Tl3CuO2 (space group P2_1/c)
functional: r²SCAN+U
volume: 23.2 Å³ per atom

NaCa2C6S2 (space group R3m)
functional: DFT (PBEsol)
density: 2.37 g/cm³
energy above competing phases: 36 meV/atom
states at Fermi level: 0.15 per eV per atom

Fe3CoSi4 (space group P3), (02-21) face
functional: DFT (PBEsol)
surface energy: 2.71 J/m²

CrAlB (space group Cmcm), spin-orbit: if heavy
functional: linear response in r²SCAN
electron-phonon coupling λ: 0.11

CaMn4O5 (space group I4/m)
functional: r²SCAN+U
bulk modulus: 149 GPa

Ca5La3Cu8O16 (space group P4/mmm)
functional: DFT (r2SCAN)
volume: 12.4 Å³ per atom

Hf6Co2O (space group C2/m)
functional: DFT (r2SCAN)
density: 12.95 g/cm³
energy above competing phases: 44 meV/atom
cohesive energy: 6.41 eV/atom
states at Fermi level: 0.60 per eV per atom

Ra2BiO4 (space group I4/mmm), (1 1 2) face
functional: DFT (r2SCAN)
work function: 2.38 eV

monoclinic Ga2S3 (space group Cc)
functional: r²SCAN+rVV10
volume: 21.4 Å³ per atom
measured: volume 21.34 Å³/atom (294 K, diffraction)

Lu2ZrS5 (space group Pnma)
functional: hybrid DFT (HSE06)
calculated band gap: 2.16 eV

LiGa3SnP4 (space group R3m)
functional: r²SCAN+rVV10
bulk modulus: 60 GPa

gallium vanadate (GaVO4) (space group Cmcm)
functional: DFT (r2SCAN)
bulk modulus: 112 GPa

palladium ditelluride (PdTe2) (space group Pa-3)
functional: DFT (r2SCAN)
volume: 24.7 Å³ per atom
measured: PdTe2 (P-3m1): volume 23.90 Å³/atom (113 K, diffraction)

LiZnGaO3 (space group Cmc21)
functional: G0W0@r²SCAN
electrons' onset of fast impact ionisation by G0W0: 11.9 eV
calculated band gap by G0W0, as the ionisation rates use it: 3.56 eV
holes' onset of fast impact ionisation by G0W0: 13.9 eV
lifetime of electrons 15 eV above the conduction bottom by G0W0: 3.27 fs

Nb2O3F3 (space group I2_13)
functional: r²SCAN+rVV10
energy of formation: -3.15 eV per atom

NbV2O6 (space group Pc)
functional: r²SCAN+U
volume: 10.7 Å³ per atom

PbCO3 (space group R3m)
functional: hybrid DFT (HSE06)
calculated band gap: 4.85 eV
measured: PbCO3 (Pnma): band gap 4.4 eV

Ca2Ge (space group Fm-3m)
functional: hybrid DFT (HSE06)
calculated least direct gap: 1.08 eV

PdSbAs (space group P2_13)
functional: DFT (r2SCAN)
net moment: 0.00 μB per atom

W2Ir2InGa (space group P-4m2)
functional: DFT (r2SCAN)
volume: 18.1 Å³ per atom

chalcopyrite MgSnAs2, temperature: 300
functional: Boltzmann equation in r²SCAN+rVV10
mean lattice thermal conductivity at 300 K by the Boltzmann equation in r2SCAN: 13.00 W/(m K)
lattice thermal conductivity in its worst direction at 300 K by the Boltzmann equation in r2SCAN: 12.82 W/(m K)
ratio of the best direction's lattice thermal conductivity to the worst's at 300 K by the Boltzmann equation in r2SCAN: 1.04
mean width of the phonons, as a share of their frequency, at 300 K by the Boltzmann equation in r2SCAN: 0.76 %
share of the lattice thermal conductivity that is tunnelling between modes at 300 K by the Boltzmann equation in r2SCAN: 0.95 %

Ni3Be2Si2 (space group R-3m)
functional: DFT (r2SCAN)
phonon-limited resistivity at 300 K along the best direction in r2SCAN: 6.93 μΩ cm
ratio of the highest to the lowest resistivity by direction in r2SCAN: 1.08
phonon-limited resistivity at 77 K by Ziman's formula in r2SCAN: 0.59 μΩ cm
rise of the phonon-limited resistivity with temperature at 300 K: 0.430 % per K
Drude lifetime of the electrons at 300 K in r2SCAN: 21.5 fs
plasma energy in r2SCAN: 5.59 eV

Na2Li2CaBi2 (space group R-3m)
functional: HSE06+D3
net moment: 0.00 μB per atom

BaB2C2 (space group I4/mcm)
functional: DFT (r2SCAN)
energy of formation: -0.30 eV per atom